Simulation summary

## orthorhombic NbMoB$_4$ (Pmmm)
LDA (VWN) results
calculated band gap: 0.00 eV

## monoclinic ordered YGa$_{0.5}$Al$_{1.5}$N$_3$ (Cm)
PBEsol results
direction-averaged hole mass m$_h$ (harmonic mean): 1.371 m₀

## monoclinic ordered Ba$_{0.5}$Sr$_{0.5}$Pd$_2$Sb$_2$ (C2/m)
PET-OMAD-S (machine-learned potential) results
frequency of the lowest Γ-point optical mode (negative values denote imaginary frequencies): 38.09 1/cm

## tetragonal Mg$_2$HfSnO$_6$ (P4/mmm)
PBEsol results
cell volume per atom: 12.9 Å3/atom

## zinc-blende ZnS (F$\bar{4}$3m), +2.4% [111] uniaxial strain
Stillinger-Weber (force field) results
cell volume per atom: 19.9 Å3/atom
observed: unstrained ZnS (F-43m): volume 19.78 Å³/atom (diffraction)

## monoclinic ordered WS$_{1.5}$Se$_{0.5}$ (Cm)
PET-OMAD-S+D3(BJ) (machine-learned potential) results
cell volume per atom: 17.1 Å3/atom

## rhombohedral ordered SnS$_{0.5}$Se$_{0.5}$ (R$\bar{3}$m), (11$\bar{2}$0) biaxial strain, ε = -0.5%
PET-OMat-S (machine-learned potential) results
total energy per atom referenced to zero strain: 0.312 meV per atom
average of the two in-plane principal stresses (tension taken as positive): -0.401 GPa

## hexagonal ordered GaSe$_{0.5}$S$_{0.5}$ (P$\bar{6}$m2)
optB88-vdW results
remark: doubtful: it includes the strain energy of another functional's geometry
formation enthalpy: -0.67 eV atom⁻¹

## monoclinic HfSi$_2$O$_6$ (C2)
SCAN results
average electron effective mass: 0.53 m₀

## rhombohedral ordered LuIn$_{0.5}$Ga$_{0.5}$O$_3$ (R3)
PBEsol results
frequency of the lowest Γ-point optical mode (negative values denote imaginary frequencies): 120.6 1/cm
mean electronic dielectric constant ε$_∞$: 4.563
mean long-wavelength refractive index: 2.136
double refraction (n$_e$ − n$_o$): -0.070

## rhombohedral CdMnSe$_2$ (R$\bar{3}$m), (0001) biaxial strain, ε = +2.4%
MACE-MPA-0 (machine-learned potential) results
cell volume per atom: 22.7 Å3/atom

## orthorhombic Ni$_5$Si$_3$ (Cmmm)
PBEsol results
formation enthalpy: -0.57 eV atom⁻¹

## Ta2Cr3Si (P63/mmc)
PBE results
largest local magnetic moment (spin contribution): 0.000 μB

## orthorhombic ordered SrZr$_{0.5}$Ti$_{0.5}$O$_3$ (Pmm2)
HSE06 results
calculated band gap: 3.97 eV

## rhombohedral Ru$_2$NiCu (R$\bar{3}$m)
PET-OMat-S (machine-learned potential) results
B$_0$: 219 GPa

## 19H-silicon carbide (P3m1), (10$\bar{1}$0) biaxial strain, ε$_∥$ = +1%, ε$_⊥$ = 0
r2SCAN results
total energy per atom referenced to zero strain: 3.727 meV per atom
average of the two in-plane principal stresses (tension taken as positive): 5.777 GPa

## cubic NaBaNbBiO$_6$ (F$\bar{4}$3m), P = 12 GPa
PBE results
near-Fermi-level density of states (DOS, window half-width ≈ 0.2 eV): 0.168 states/eV per atom

## Hg2TeS (P-4m2)
PBE results
remark: without LO-TO splitting
highest optical phonon frequency at Γ: 196 1/cm

## hexagonal Na$_2$Te (sodium telluride) (P6$_3$/mmc)
SevenNet-l3i5 (machine-learned potential) results
cell volume per atom: 29.2 Å3/atom
observed: Na2Te (Fm-3m): volume 32.42 Å³/atom (diffraction)

## trigonal TiMoSe$_4$ (P$\bar{3}$m1)
PBE+D3(BJ) results
density: 6.273 g/cm^3
average nearest-neighbor distance: 2.539 Å
lattice constant a: 3.355 Å
unit cell dimension c: 24.97 Å
avg. NN distance at the Ti site (6 neighbors): 2.537 Å

## rock-salt lanthanum phosphide
PBE results
Voigt–Reuss–Hill shear modulus: 44.73 GPa
isotropic Young's modulus in the Voigt–Reuss–Hill (VRH) scheme: 111.3 GPa
elastic stiffness coefficient c$_{11}$: 162.9 GPa
elastic stiffness coefficient c$_{12}$: 27.51 GPa
elastic stiffness coefficient c$_{44}$: 33.70 GPa
ν (Hill average): 0.244

## Pd3Ni3Si2 (Pmmm)
BLYP results
cell volume per atom: 13.5 Å3/atom

## hexagonal ordered TaGe$_{0.5}$Sn$_{0.5}$ (P$\bar{6}$m2)
PBEsol results
density: 8.675 g/cm^3
average nearest-neighbor distance: 2.589 Å
lattice constant a: 4.436 Å
unit cell dimension c: 12.43 Å
avg. NN distance at the Ta site (4 neighbors): 2.612 Å

## trigonal ordered In$_{0.5}$Ga$_{0.5}$Se$_{0.75}$Te$_{0.25}$ (P3m1), (0001) biaxial strain, ε$_∥$ = -4.5%, ε$_⊥$ = 0
PBE+D3(BJ) results
total energy per atom referenced to zero strain: 37.61 meV per atom
average of the two in-plane principal stresses (tension taken as positive): -5.126 GPa